Calculations on neutral gallium on the titanium site (Ga_Ti) in TaTiGaO6 [P42nm, tetragonal] (36-atom simulation cell, with respect to the elemental phases) with DFT (r2SCAN) (remark: doubtful: it includes the strain energy of another functional's geometry) yield an energy of formation of 5.85 eV.
Calculations on half-Heusler CuMgSb with rev-vdW-DF2 yield an electronic density of states near the Fermi level (within about 0.4 eV) of 0.145 states/eV per atom.
Calculations on a neutral vacancy on the tellurium sublattice (V_Te) (site 1 of 2) in Pb8SSe3Te4 [C2/m, monoclinic] (32-atom simulation cell, with respect to the elemental phases) with DFT (LDA) (remark: doubtful: it includes the strain energy of another functional's geometry) yield an energy of formation of 2.27 eV.
Calculations on Sn3ZnO4 [Cmmm] with DFT (PBE) yield an electronic density of states near the Fermi level (within about 0.4 eV) of 0.229 states/eV per atom.
With DFT (PBE), we obtain for an atomically thin sheet of LiO4Br an ionization potential (IP) of 8.25 eV.
With DFT (PBE), we obtain for the (110) surface of Ta2W [P4/mmm] (6.9 Å film) a work function φ of 4.74 eV.
Calculations on AlGa3P4 [P-43m] with SCAN yield an E_f of -0.53 eV atom⁻¹.
With PBE0, we obtain for In3GaTeSe3 [P3m1] a calculated bandgap of 1.77 eV.
With PBE+D3, we obtain for fluorite-type Ga2Au (remark: doubtful: it includes the strain energy of another functional's geometry) an E_f of -0.24 eV atom⁻¹.
With DFT (r2SCAN), we obtain for Se substituting for As in InAlAsBi [R3m] (1 in 7) a unit cell dimension a of 4.444 Å, a c-axis lattice parameter of 21.54 Å, a ⟨d⟩ from the doped site to its 4 NNs of 2.740 Å and a change in average atomic volume of 1.470 %.
With DFT (r2SCAN), we obtain for In2AlSc3N6 [Cm, monoclinic] an excess enthalpy over a mechanical mixture of Cm ScInN2 and Cm ScAlN2 of 40.93 meV per atom.
With LDA (VWN), we obtain for WMo2 [Fmmm] an electronic density of states near the Fermi level (within about 0.2 eV) of 0.560 states/eV per atom and a Fermi velocity averaged over the Fermi surface of 7.567 10⁵ m/s.
Calculations on GeSn2SiO8 [Pmmm] with DFT (PBE) yield a calculated bandgap of 1.11 eV.
Calculations on InScN2 [R-3m, rhombohedral] with DFT (PBEsol) yield a unit cell dimension a of 3.252 Å, a c-axis lattice parameter of 15.57 Å, a volumetric mass density of 6.562 g cm⁻³, a ⟨d_NN⟩ of 2.264 Å and a mean bond length at the Sc site for 6-fold coordination of 2.245 Å.
With DFT (LDA), we obtain for a bismuth atom occupying a selenium lattice site (Bi_Se) in a sheet of Al2TeSe (1/12 substitution) (remark: doubtful) an ionization potential (IP) of 5.34 eV.
Calculations on ZnCdIn4O8 [F-43m] with DFT (PBEsol) yield a volumetric mass density of 6.792 g cm⁻³, a ⟨d_NN⟩ of 2.128 Å, a unit cell dimension a of 9.078 Å, a mean bond length at the Zn site for 4-fold coordination of 2.063 Å and a mean bond length at the Cd site for 4-fold coordination of 2.165 Å.
With DFT (r2SCAN), we obtain for Hg2Cd4SeSTe4 [C2, monoclinic] a V/N of 32.6 Å³/atom.
With DFT (PBE), we obtain for AuCu3-type YSn3 [Pm-3m] an electronic density of states near the Fermi level (within about 0.4 eV) of 0.507 states/eV per atom.
Calculations on a neutral vacancy on the aluminum sublattice (V_Al) in AlGaO3 [R-3, rhombohedral] (40-atom simulation cell, with respect to the elemental phases) with DFT (LDA) (remark: doubtful: it includes the strain energy of another functional's geometry) yield an energy of formation of 12.85 eV.
Calculations on a zinc atom occupying a magnesium lattice site (Zn_Mg) (next to 6 Cd and 6 Mg) in CdMg2 [Cmcm, orthorhombic] (1/24 substitution) with DFT (PBE) yield an energy of substitution of 0.27 eV.
In experiments on CdS (P63mc), the ionisation energy is 7.21 eV. Calculations on the (11-20) facet of wurtzite CdS (t_film = 8.2 Å) with HSE06@PBE yield an ionization potential (IP) of 6.78 eV.
Calculations on an atomically thin sheet of Ga2TeSe [R3m, rhombohedral] (1 ML) with PBEsol+D3 (remark: doubtful) yield an ionization potential (IP) of 5.07 eV.
Calculations on 4H-Ge [P63/mmc] with PBE0 yield a calculated gap between the highest occupied and lowest unoccupied levels of 0.123 eV.
With DFT (r2SCAN), we obtain for a neutral vacancy on the germanium sublattice (V_Ge) in SnGeO2 [P4/nmm, tetragonal] (32-atom simulation cell, with respect to the elemental phases) (remark: doubtful: it includes the strain energy of another functional's geometry) an energy of formation of 0.67 eV.
When the (110) surface of CdTe (F-43m) is measured, the ionisation energy is 5.78 eV ((110) face, photothreshold). With DFT (PBE), we obtain for the (110) facet of cubic CdTe (t_film = 20.6 Å) an ionization potential (IP) of 5.19 eV.
When WMoS4 (alloy, P63/mmc) is measured, the band gap is 1.4 eV (photoluminescence at ambient conditions). Calculations on WMoS4 [C2/m, monoclinic] with PBE+D3(BJ) yield a calculated bandgap of 0.82 eV.
With HSE03, we obtain for the (11-20) surface of TiSiC2 [R3m] (6.4 Å film) an ionization potential (IP) of 4.52 eV.
Calculations on the (11-20) facet of L11 CuNi (t_film = 4.9 Å) with MEAM (force field) yield a specific surface energy of 1.65 J/m^2.
Calculations on the (11-20) facet of CuPt-ordered Ga2AsSb [R3m, rhombohedral] (t_film = 6.4 Å) with DFT (PBE) yield a ⟨d_NN⟩ of 2.540 Å, a geometric slab thickness excluding atomic radii of 4.936 Å and a minimum atomic pair distance r_min of 2.471 Å.
With DFT (PBEsol), we obtain for MoSiC2 [P63mc, hexagonal] a lowest Γ-point phonon frequency excluding acoustic modes (imaginary reported as negative) of 75.73 cm^-1.
Calculations on Ru2GeSi [P4/mmm, tetragonal] with DFT (PBEsol) yield a V/N of 12.9 Å³/atom.
Calculations on an atomically thin sheet of MoWSe3Te with DFT (PBEsol) (remark: doubtful) yield a conduction band minimum below the vacuum level of 3.89 eV.